Calculated properties

1. ordered Mg<sub>0.2</sub>Hg<sub>0.6</sub>Zn<sub>0.2</sub>Te (R3m, rhombohedral), 1.5 GPa: PET-OMat-S (machine-learned potential) softest optical mode frequency at q = 0 (negative if unstable) 16.41 cm^-1
2. Sb4Se3 (R-3m): optPBE-vdW V/N 30 A^3/atom
3. CaCo<sub>2</sub>Si<sub>2</sub> (I4/mmm, tetragonal), ε_[110] = +1%, uniaxial: DFT-HSE06 V/N 15 A^3/atom
4. TaCuAl (Imma, orthorhombic): DFT-PBEsol (remark: without LO-TO splitting) highest Γ-point phonon frequency 515 cm^-1
5. ordered Mo<sub>0.75</sub>W<sub>0.25</sub>Se<sub>3</sub> (P-1, triclinic): DFT-PBEsol calculated E<sub>gap</sub> 0.0 eV
6. wurtzite BeO (P63mc), at 6 GPa: DFT-r2SCAN calculated smallest valence-to-conduction band gap at the same k-point 8.812 eV [experiment: BeO (wurtzite, P63mc) at ambient pressure: band gap 10.6 eV]
7. LaHfN<sub>2</sub> (R-3m, rhombohedral): DFT-PBEsol softest optical mode frequency at q = 0 (negative if unstable) 104.2 cm^-1, phonon contribution to the basal-plane electrical resistivity at 300 K 14.17 μΩ·cm, c-axis electron-phonon resistivity at 300 K 20.67 μΩ·cm, electron-phonon coupling strength λ 0.435, electronic mean free path at T = 300 K 8.746 nm
8. CdI2-type HfSe<sub>2</sub>, under +1.8% shear between [1-100] and [11-20]: DFT-HSE06 calculated smallest valence-to-conduction band gap at the same k-point 2.105 eV [experiment: unstrained HfSe2 (1T, P-3m1): smallest direct gap 2.02 eV (reflectivity)]
9. H<sub>2</sub>InI<sub>3</sub>Br<sub>2</sub> (P1, triclinic): rVV10 effective mass of electrons 0.56 m0
10. Rb3K3OTe2 (Fmm2): r²SCAN+D3(BJ)-ATM total (electronic + ionic) dielectric constant 9
11. rock-salt YN (Fm-3m), +1.5% uniaxial strain along [001]: DFT-PBEsol softest optical mode frequency at q = 0 (negative if unstable) 109.6 cm^-1
12. AgLiMgO<sub>2</sub> (C2/m, monoclinic): DFT-r2SCAN E<sub>form</sub> -1.6 eV atom⁻¹
13. IrCu3 (Pmm2): AM05 (remark: doubtful) avg. Fermi velocity v<sub>F</sub> 3.666 10⁵ m/s
14. ordered MgZn<sub>0.25</sub>Cd<sub>0.75</sub>In (P-43m, cubic): HSE12s density of states within about 0.4 eV of the Fermi energy 0.340 states/eV per atom, max. Γ phonon freq. (computed cell) 199.0 cm^-1, mixing energy relative to MgZnIn and MgCdIn in the F-43m structure -2.468 meV/atom
15. BaB2PbO6 (R-3), +2% biaxial strain in the (10-10) plane: DFT-HSE06 calculated smallest valence-to-conduction band gap at the same k-point 3.945 eV
16. 2H-WS<sub>2</sub> (P6<sub>3</sub>/mmc, hexagonal), ε_[1-100] = -4.5%, uniaxial: r²SCAN+D3(BJ) V/N 17 A^3/atom [experiment: unstrained WS2 (P63/mmc): volume 17.68 Å³/atom (diffraction)]